{"compound": "beta-KBiS2", "method": "DD-r²SCANH with spin-orbit coupling", "calculated band gap [eV]": 1.83, "measured": "optical gap 1.55 eV (at room temperature, by diffuse reflectance, on a powder)"}
{"compound": "defect chalcopyrite ZnIn2Te4", "method": "r2SCAN meta-GGA", "electronic permittivity by r2SCAN": 8.73}
{"compound": "β-MoSi2", "method": "HSE06 hybrid DFT", "magnetic moment [μB per atom]": 0.00}
{"compound": "Li2GeF6", "space_group": "P321", "system": "(0001) surface plane", "method": "r2SCAN meta-GGA", "surface energy [J/m²]": 0.50}
{"compound": "Pd7Te", "space_group": "Fm-3m", "method": "r2SCAN meta-GGA", "density [g/cm³]": 11.56, "energy above competing phases [meV/atom]": 40, "cohesive energy [eV/atom]": 3.99, "states at Fermi level [per eV per atom]": 1.29}
{"compound": "Cu2InAlSe4", "space_group": "I-4", "method": "HSE06+D3", "magnetic moment [μB per atom]": 0.00}
{"compound": "Y11CrF36", "space_group": "P1", "method": "HSE06 hybrid DFT", "calculated band gap [eV]": 5.54}
{"compound": "ZnBe3Te4", "space_group": "I-42m", "method": "r2SCAN meta-GGA", "shear modulus [GPa]": 37, "Young's modulus [GPa]": 91}
{"compound": "ScTeSe4", "space_group": "C2/m", "system": "(110) surface plane", "method": "rev-vdW-DF2", "surface energy [J/m²]": 0.28}
{"compound": "Ca4Bi6O13", "space_group": "Amm2", "system": "Ru interstitial", "method": "r²SCAN, against HSE06's band edges", "defect's donor level, below the conduction-band bottom [eV]": 0.85, "defect's deepest level, from the nearer band edge [eV]": 1.27, "defect's acceptor level, above the valence-band top [eV]": 2.47}
{"compound": "BiPtSe", "space_group": "P213", "method": "r2SCAN meta-GGA", "density [g/cm³]": 11.66, "energy above competing phases [meV/atom]": -22, "cohesive energy [eV/atom]": 3.89, "states at Fermi level [per eV per atom]": 0.47}
{"compound": "BaSr2O3", "space_group": "P-3m1", "method": "r²SCAN+rVV10", "formation energy [eV per atom]": -2.95}